At the HSE06 level, SrI₂ (strontium iodide) in Pnma shows a calculated energy band gap of 4.78 eV.
At the PBE level, Cs2MgGeS4 in C2 shows a calculated energy band gap of 2.68 eV.
According to HSE06, KVCl3 in P-1 has a calculated energy band gap of 4.37 eV.
At the G0W0 with spin-orbit coupling level, BiInSe₃ in Cmc2₁ shows a calculated energy band gap of 1.43 eV. In the lab, BiInSe3 (alloy, R-3m) shows a band gap of 0.85 eV (film, optical).
At the HSE06 level, NaSrBi in P-62m shows a calculated energy band gap of 0.80 eV.
At the HSE06+D3 level, α-NaFeO2-type potassium bismuth sulfide shows a calculated energy band gap of 2.17 eV. As measured, it has a band gap of 1.55 eV (powder, diffuse reflectance).
According to HSE06, Sr₂GeWO₆ in R3 has a calculated energy band gap of 2.74 eV.
According to HSE06, LiAlC in Pnma has a calculated energy band gap of 1.66 eV.